Within r2SCAN, monoclinic BaCa2 (C2/m) is found to have an E_form of 0.0 eV atom⁻¹.

Within r2SCAN, orthorhombic Ag5AuGa2 (Immm) is found to have a number of 4p electrons per gallium atom in filled states of 2.5 and a band center ε_4p − E_F of occupied Ga states of -3.78 eV.

Within r2SCAN+rVV10, trigonal Cu3Bi (P-3m1) is found to have an unscreened Drude plasma frequency ħω_p of 6.29 eV, a minimum unscreened plasma energy over polarizations of 5.91 eV, a lowest bulk plasmon energy of 13.57 eV, a localised surface plasmon Q factor (−ε_1/ε_2) for 633 nm light of 1.3, a solar absorptance of an opaque sample of 29 % and a daylight transmission at 10 nm thickness of 33 %.

Within HSE06, UTe4Cl6 (C2/m) is found to have a calculated min. direct gap of 0.91 eV.

Within r2SCAN, orthorhombic Ba2In3Ge (Pmm2) is found to have an E_form of -0.6 eV atom⁻¹.

Within r2SCAN, orthorhombic Ti3PtN (Imma) is found to have a mean imaginary dielectric constant ε₂ due to interband transitions at wavelengths of 800 to 2500 nm of 36.

orthorhombic Rb2CuAlP2 (Ibam) was studied in r2SCAN+rVV10, where its effective mass of electrons in the layer plane equals 0.25 m_e, its electron density-of-states effective mass equals 0.46 m_e, its effective density of states at the conduction band edge at 300 K equals 7.7e+18 cm⁻³, its energy offset of the second conduction band from the first equals 0.34 eV, its hole effective mass m_p* equals 0.63 m_e and its in-plane effective mass of holes equals 0.42 m_e.

trigonal InSnS3 (P-31m) was studied in r2SCAN+rVV10, where its mean atomic volume equals 25 A^3/atom.

Within r2SCAN, orthorhombic Ba2PtGa3 (Pmm2) (remark: metallic, and in good metals electrons carry most of the heat) is found to have a Pugh ratio (K/G) of 2.29, a longitudinal wave speed c_L of 3.35 km/s, a transverse acoustic velocity of 1.76 km/s, a Debye velocity of 1.97 km/s, a θ_Debye of 194 K and a lower limit of lattice thermal conductivity of 0.42 W/(m·K).

Within r2SCAN, monoclinic CuAgAl (P2_1/m) is found to have a position of the reflectivity dip of 530 nm and a dip reflectivity R_dip of 47 %.

trigonal Cs3Cd2SnCl9 (P-3m1) was studied in r2SCAN+rVV10 shifted to the HSE06 gap, where its calculated offset of the absorption onset above the band gap equals 1.09 eV, its direct absorption edge (α = 10 μm⁻¹) equals 3.41 eV, its direct-transition absorption coefficient α(589 nm) equals 0.00 per μm and its η_max of an ideal 0.5 μm thick solar cell (direct transitions only) equals 1.1 %.

Within r2SCAN+rVV10, triclinic C22H19CuN3O5S (P1) is found to have a shortest H–O bond length of 1.00 Å, a shortest H–C bond length of 1.08 Å, a shortest C–O bond length of 1.24 Å, a shortest N–C bond length of 1.32 Å, a minimum C–C interatomic distance of 1.36 Å and a shortest O–S bond length of 1.45 Å.

Within r2SCAN, orthorhombic La2ZnScS5 (Cmc2_1) (remark: metallic, and in good metals electrons carry most of the heat) is found to have a Pugh ratio (K/G) of 1.98, a longitudinal wave speed c_L of 5.26 km/s, a transverse acoustic velocity of 2.89 km/s, a Debye velocity of 3.22 km/s, a θ_Debye of 344 K and a lower limit of lattice thermal conductivity of 0.79 W/(m·K).

Within r2SCAN+U, Li2FeO2 (C2/m) is found to have an E_form of -1.8 eV atom⁻¹.

rhombohedral NaRh(CO3)2 (R-3) was studied in r2SCAN shifted to the HSE06 gap, where its refractive index in the long-wavelength limit equals 1.95, its electronic dielectric constant equals 3.79, its index of refraction n for 589 nm light equals 2.01, its optical anisotropy Δn in the long-wavelength limit equals 0.361, its Δn at 589 nm equals 0.412 and its constringence equals 19.

orthorhombic Mg2TcO4 (Imm2) was studied in r2SCAN, where its net magnetization equals 0.0 μB/atom.

Within r2SCAN+U, trigonal CaInPuCl6 (P-31c) is found to have a mean Bader effective charge Q_B of Ca of 1.60 e, a mean Bader effective charge Q_B of In of 0.85 e, a mean Bader effective charge Q_B of Pu of 2.07 e and a mean Bader effective charge Q_B of Cl of -0.75 e.

Y6P5Se (C2/m) was studied in r2SCAN, where its volume-normalized absorption cross section of a small nanosphere in water (400–700 nm) equals 10 μm²/μm³ and its volume-normalized absorption cross section of a small nanosphere in water (700–1350 nm) equals 7.2 μm²/μm³.

rhombohedral Sr2Ni5Zn12 (R-3m) was studied in r2SCAN, where its zz component of the Sr electric-field-gradient tensor in its principal axis system equals 2.18 ×10²¹ V/m², its Sr quadrupolar asymmetry parameter η_Q equals 0.00, its magnitude of the Sr quadrupole coupling constant equals 16.1 MHz and its maximum strontium nuclear quadrupole resonance (NQR) frequency equals 2.68 MHz.

Within r2SCAN+rVV10, rhombohedral BaZr4S8 (R-3m) is found to have a resistivity–mean free path product along the worst axis of 366 ×10⁻¹⁶ Ω m².

Within r2SCAN+rVV10, AsN2H6 (P-1) is found to have an energy separation ΔE to the next valence band of 1.28 eV.

Within r2SCAN+rVV10, monoclinic Ca4GeI4 (C2/m) is found to have a mean Bader effective charge Q_B of Ca of 1.43 e, a mean Bader effective charge Q_B of Ge of -2.42 e and a mean Bader effective charge Q_B of I of -0.83 e.

Within r2SCAN, CaLaPd2Ge4 (Amm2) is found to have a magnitude of the La quadrupole coupling constant of 29.4 MHz and a maximum lanthanum nuclear quadrupole resonance (NQR) frequency of 6.06 MHz.

Within r2SCAN, monoclinic Rb2SiH2F4 (C2/m) is found to have an E_form of -2.4 eV atom⁻¹.

Within r2SCAN, rhombohedral Fr4OsO6 (R-3c) is found to have a net magnetization of 0.0 μB/atom.

Within r2SCAN+rVV10, monoclinic C7H12AlBCl6N2 (P2_1) is found to have a number of 2p electrons per nitrogen atom in filled states of 3.1, a barycentre of the filled part of the N 2p band referenced to the valence band edge E_v of -5.82 eV, a number of 1s electrons per hydrogen atom in filled states of 0.7, a barycentre of the filled part of the H 1s band referenced to the valence band edge E_v of -5.02 eV, a number of 3p electrons per aluminum atom in filled states of 0.8 and a barycentre of the filled part of the Al 3p band referenced to the valence band edge E_v of -2.80 eV.

Within r2SCAN+rVV10, RbPbPmCl6 (P-31c) is found to have an electron density-of-states effective mass of 13 m_e, an effective density of states at the conduction band edge at 300 K of 1.2e+21 cm⁻³, an energy offset of the second conduction band from the first of 0.00 eV, a hole effective mass m_p* of 14 m_e, a hole density-of-states effective mass of 19 m_e and a valence-band effective DOS at 300 K of 2e+21 cm⁻³.

tetragonal Fe2Ni9Rh (P4/mmm) was studied in r2SCAN, where its mean Bader effective charge Q_B of Fe equals 0.51 e, its mean Bader effective charge Q_B of Ni equals -0.08 e and its mean Bader effective charge Q_B of Rh equals -0.32 e.

AlB2-type chromium diboride was studied in r2SCAN, where its rigidity modulus equals 198 GPa, its modulus of elasticity equals 461 GPa, its Poisson ratio equals 0.16, its density ρ equals 5.21 g cm⁻³, its K equals 222 GPa and its universal anisotropic index equals 0.44. When CrB2 (P6/mmm) is measured, the shear modulus is 175 GPa (single crystal, 300 K, rectangular parallelepiped resonance), the Young's modulus is 540 GPa, the Poisson's ratio is 0.206 (single crystal, 300 K, rectangular parallelepiped resonance), the density is 5.2 g/cm³ (theoretical density) and the bulk modulus is 240.2 GPa (single crystal, 300 K, rectangular parallelepiped resonance).

orthorhombic erbium(III) sulfide (Pnma) was studied in r2SCAN, where its mean atomic volume equals 21 A^3/atom. Experimentally, Er2S3 (P21/m) has a volume of 22.95 Å³/atom (diffraction).

Within r2SCAN, ScZrFeCo (P4mm) is found to have an unscreened Drude plasma frequency ħω_p of 3.67 eV, a minimum unscreened plasma energy over polarizations of 3.04 eV, a lowest bulk plasmon energy of 13.79 eV, a solar absorptance of an opaque sample of 45 %, a daylight transmission at 10 nm thickness of 25 % and a hyperbolic spectral bandwidth Δ(ħω) of 0.00 eV.

orthorhombic KBi(SO4)Cl2 (P2_12_12_1) was studied in r2SCAN, where its zz component of the K electric-field-gradient tensor in its principal axis system equals -1.70 ×10²¹ V/m², its K quadrupolar asymmetry parameter η_Q equals 0.70, its magnitude of the K quadrupole coupling constant equals 2.47 MHz, its maximum potassium nuclear quadrupole resonance (NQR) frequency equals 1.33 MHz, its zz component of the Bi electric-field-gradient tensor in its principal axis system equals -40.3 ×10²¹ V/m² and its Bi quadrupolar asymmetry parameter η_Q equals 0.77.